Within DFT (PBEsol), WMoGe2Si2 [P4/mmm] is found to have a resistivity times mean free path, ρλ (in the basal plane) of 53.33 10⁻¹⁶ Ω m², a resistivity times mean free path, ρλ (along c) of 36.62 10⁻¹⁶ Ω m², a Poisson's ratio (Hill average) of 0.175, a longitudinal speed of sound in a polycrystal of 6.757 km/s, a transverse speed of sound in a polycrystal of 4.241 km/s and an elastic Debye temperature of 575.9 K. Within DFT (PBEsol), aluminium (Al) (+2% uniaxial strain along [001]) is found to have a resistivity times mean free path, ρλ (in the basal plane) of 5.134 10⁻¹⁶ Ω m², a resistivity times mean free path, ρλ (along c) of 4.906 10⁻¹⁶ Ω m², an energy relative to the unstrained cell of 1.640 meV/atom and a uniaxial stress, positive in tension of 1.777 GPa. Ta2Ag [P-3m1] was studied in r2SCAN meta-GGA, where its resistivity times mean free path, ρλ (in the basal plane) equals 14.52 10⁻¹⁶ Ω m² and its resistivity times mean free path, ρλ (along c) equals 4.733 10⁻¹⁶ Ω m². Within DFT (PBEsol), hcp scandium is found to have a resistivity times mean free path, ρλ (in the basal plane) of 13.60 10⁻¹⁶ Ω m², a resistivity times mean free path, ρλ (along c) of 5.106 10⁻¹⁶ Ω m², a Poisson's ratio (Hill average) of 0.249, a longitudinal speed of sound in a polycrystal of 5.719 km/s, a transverse speed of sound in a polycrystal of 3.307 km/s and an elastic Debye temperature of 380.7 K. When it is measured, the Poisson's ratio is 0.279 (hcp, α, 298 K), the longitudinal speed of sound is 5.57 km/s (polycrystal, transducer transit time), the transverse speed of sound is 3.07 km/s (polycrystal, transducer transit time) and the Debye temperature is 360 K (hcp). Within DFT (PBEsol), Ta2WCN2 [P3m1] is found to have a resistivity times mean free path, ρλ (in the basal plane) of 52.48 10⁻¹⁶ Ω m², a Poisson's ratio (Hill average) of 0.219, a longitudinal speed of sound in a polycrystal of 6.825 km/s, a transverse speed of sound in a polycrystal of 4.093 km/s and an elastic Debye temperature of 614.7 K. Within r2SCAN meta-GGA, α-zirconium is found to have a resistivity times mean free path, ρλ (in the basal plane) of 16.53 10⁻¹⁶ Ω m² and a resistivity times mean free path, ρλ (along c) of 11.72 10⁻¹⁶ Ω m². 1T-palladium ditelluride (+1.6% biaxial strain in the (0001) plane, other dimensions held) was studied in DFT (PBEsol), where its resistivity times mean free path, ρλ (in the basal plane) equals 12.16 10⁻¹⁶ Ω m², its resistivity times mean free path, ρλ (along c) equals 15.31 10⁻¹⁶ Ω m², its energy relative to the unstrained cell equals 6.680 meV/atom and its mean in-plane stress, positive in tension equals 2.687 GPa. L12 TaCo3 [Pm-3m] (+2% uniaxial strain along [001], other dimensions held) was studied in DFT (PBEsol), where its resistivity times mean free path, ρλ (in the basal plane) equals 9.594 10⁻¹⁶ Ω m², its resistivity times mean free path, ρλ (along c) equals 9.435 10⁻¹⁶ Ω m², its energy relative to the unstrained cell equals 5.836 meV/atom and its uniaxial stress, positive in tension equals 7.838 GPa. Within r2SCAN meta-GGA, Cu3Au-type PtCu3 (+1.5% biaxial strain in the (111) plane, other dimensions held) is found to have a resistivity times mean free path, ρλ (in the basal plane) of 9.486 10⁻¹⁶ Ω m², a resistivity times mean free path, ρλ (along c) of 8.079 10⁻¹⁶ Ω m², an energy relative to the unstrained cell of 7.171 meV/atom and a mean in-plane stress, positive in tension of 5.891 GPa. TiMoN2 [P-6m2] was studied in r2SCAN meta-GGA, where its resistivity times mean free path, ρλ (in the basal plane) equals 24.70 10⁻¹⁶ Ω m², its resistivity times mean free path, ρλ (along c) equals 63.45 10⁻¹⁶ Ω m², its Poisson's ratio (Hill average) equals 0.217, its longitudinal speed of sound in a polycrystal equals 9.288 km/s, its transverse speed of sound in a polycrystal equals 5.582 km/s and its elastic Debye temperature equals 858.2 K. Within DFT (PBEsol), fluorite-type PtSn2 [Fm-3m] (+3% uniaxial strain along [111]) is found to have a resistivity times mean free path, ρλ (in the basal plane) of 13.95 10⁻¹⁶ Ω m², a resistivity times mean free path, ρλ (along c) of 13.07 10⁻¹⁶ Ω m², an energy relative to the unstrained cell of 4.720 meV/atom and a uniaxial stress, positive in tension of 2.177 GPa. Within r2SCAN meta-GGA, NiRu [R-3m] is found to have a resistivity times mean free path, ρλ (in the basal plane) of 4.561 10⁻¹⁶ Ω m² and a resistivity times mean free path, ρλ (along c) of 4.931 10⁻¹⁶ Ω m². Within DFT (PBEsol), Hf2NbCN2 [P3m1] is found to have a resistivity times mean free path, ρλ (in the basal plane) of 8.105 10⁻¹⁶ Ω m², a resistivity times mean free path, ρλ (along c) of 12.00 10⁻¹⁶ Ω m², a Poisson's ratio (Hill average) of 0.233, a longitudinal speed of sound in a polycrystal of 6.643 km/s, a transverse speed of sound in a polycrystal of 3.918 km/s and an elastic Debye temperature of 575.1 K. SrGa2 [P6/mmm] was studied in DFT (PBEsol), where its resistivity times mean free path, ρλ (in the basal plane) equals 16.29 10⁻¹⁶ Ω m² and its resistivity times mean free path, ρλ (along c) equals 33.29 10⁻¹⁶ Ω m². Within r2SCAN meta-GGA, CuIr [P-3m1] (on the lattice of RuIr) is found to have a resistivity times mean free path, ρλ (in the basal plane) of 6.680 10⁻¹⁶ Ω m² and a resistivity times mean free path, ρλ (along c) of 8.844 10⁻¹⁶ Ω m². Within r2SCAN meta-GGA, hexagonal close-packed technetium is found to have a resistivity times mean free path, ρλ (in the basal plane) of 5.623 10⁻¹⁶ Ω m² and a resistivity times mean free path, ρλ (along c) of 3.868 10⁻¹⁶ Ω m². Within r2SCAN meta-GGA, titanium (Ti) [Fm-3m] (-0.8% biaxial strain in the (111) plane) is found to have a resistivity times mean free path, ρλ (in the basal plane) of 5.884 10⁻¹⁶ Ω m², a resistivity times mean free path, ρλ (along c) of 5.731 10⁻¹⁶ Ω m², an energy relative to the unstrained cell of 1.603 meV/atom and a mean in-plane stress, positive in tension of -1.857 GPa. Y2C [R-3m] (-3% uniaxial strain along [0001]) was studied in r2SCAN meta-GGA, where its resistivity times mean free path, ρλ (in the basal plane) equals 19.26 10⁻¹⁶ Ω m², its energy relative to the unstrained cell equals 7.477 meV/atom and its uniaxial stress, positive in tension equals -3.542 GPa. TiRu3 [I4/mmm] was studied in DFT (PBEsol), where its resistivity times mean free path, ρλ (in the basal plane) equals 5.921 10⁻¹⁶ Ω m² and its resistivity times mean free path, ρλ (along c) equals 6.319 10⁻¹⁶ Ω m². Within r2SCAN meta-GGA, rock-salt scandium monosulphide [Fm-3m] (+1% biaxial strain in the (111) plane) is found to have a resistivity times mean free path, ρλ (in the basal plane) of 8.860 10⁻¹⁶ Ω m², a resistivity times mean free path, ρλ (along c) of 8.845 10⁻¹⁶ Ω m², an energy relative to the unstrained cell of 1.862 meV/atom and a mean in-plane stress, positive in tension of 1.597 GPa. B2 YZn [Pm-3m] (+2% biaxial strain in the (001) plane, other dimensions held) was studied in r2SCAN meta-GGA, where its resistivity times mean free path, ρλ (in the basal plane) equals 11.26 10⁻¹⁶ Ω m², its resistivity times mean free path, ρλ (along c) equals 11.64 10⁻¹⁶ Ω m², its energy relative to the unstrained cell equals 7.945 meV/atom and its mean in-plane stress, positive in tension equals 2.777 GPa. NbC [P-6m2] was studied in r2SCAN meta-GGA, where its resistivity times mean free path, ρλ (in the basal plane) equals 6.585 10⁻¹⁶ Ω m² and its resistivity times mean free path, ρλ (along c) equals 8.915 10⁻¹⁶ Ω m². Within DFT (PBEsol), Ta3Ru2Ti [P4/mmm] is found to have a resistivity times mean free path, ρλ (in the basal plane) of 12.21 10⁻¹⁶ Ω m², a resistivity times mean free path, ρλ (along c) of 22.25 10⁻¹⁶ Ω m² and a Poisson's ratio (Hill average) of 0.371. Within DFT (PBEsol), L10 AuCu [P4/mmm] (+1.5% biaxial strain in the (001) plane, other dimensions held) is found to have a resistivity times mean free path, ρλ (in the basal plane) of 7.599 10⁻¹⁶ Ω m², a resistivity times mean free path, ρλ (along c) of 8.889 10⁻¹⁶ Ω m², an energy relative to the unstrained cell of 6.779 meV/atom and a mean in-plane stress, positive in tension of 4.908 GPa. Within r2SCAN meta-GGA, ZrWSi [P3m1] is found to have a resistivity times mean free path, ρλ (in the basal plane) of 13.54 10⁻¹⁶ Ω m² and a resistivity times mean free path, ρλ (along c) of 28.62 10⁻¹⁶ Ω m². Within r2SCAN meta-GGA, gamma titanium monoaluminide (+3% biaxial strain in the (001) plane, other dimensions held) is found to have a resistivity times mean free path, ρλ (in the basal plane) of 8.767 10⁻¹⁶ Ω m², a resistivity times mean free path, ρλ (along c) of 11.03 10⁻¹⁶ Ω m², an energy relative to the unstrained cell of 23.74 meV/atom and a mean in-plane stress, positive in tension of 7.360 GPa. molybdenum monophosphide (MoP) [P-6m2] (at 6 GPa) was studied in r2SCAN meta-GGA, where its resistivity times mean free path, ρλ (in the basal plane) equals 12.83 10⁻¹⁶ Ω m² and its resistivity times mean free path, ρλ (along c) equals 9.065 10⁻¹⁶ Ω m². TiNbGe [P3m1] was studied in DFT (PBEsol), where its resistivity times mean free path, ρλ (in the basal plane) equals 10.39 10⁻¹⁶ Ω m² and its resistivity times mean free path, ρλ (along c) equals 71.83 10⁻¹⁶ Ω m². epsilon-TiH2 [I4/mmm] was studied in DFT (PBE), where its resistivity times mean free path, ρλ (in the basal plane) equals 16.10 10⁻¹⁶ Ω m² and its resistivity times mean free path, ρλ (along c) equals 13.63 10⁻¹⁶ Ω m². Within r2SCAN meta-GGA, IrAg [P-6m2] is found to have a resistivity times mean free path, ρλ (in the basal plane) of 6.237 10⁻¹⁶ Ω m² and a resistivity times mean free path, ρλ (along c) of 43.59 10⁻¹⁶ Ω m². Within r2SCAN meta-GGA, NiAs-type SnCu (+2.4% biaxial strain in the (0001) plane) is found to have a resistivity times mean free path, ρλ (in the basal plane) of 8.781 10⁻¹⁶ Ω m², a resistivity times mean free path, ρλ (along c) of 10.20 10⁻¹⁶ Ω m², an energy relative to the unstrained cell of 12.19 meV/atom and a mean in-plane stress, positive in tension of 4.295 GPa. Within r2SCAN meta-GGA, Hf2Pd [I4/mmm] (+1% biaxial strain in the (001) plane, other dimensions held) is found to have a resistivity times mean free path, ρλ (in the basal plane) of 12.09 10⁻¹⁶ Ω m², a resistivity times mean free path, ρλ (along c) of 12.79 10⁻¹⁶ Ω m², an energy relative to the unstrained cell of 3.908 meV/atom and a mean in-plane stress, positive in tension of 3.203 GPa.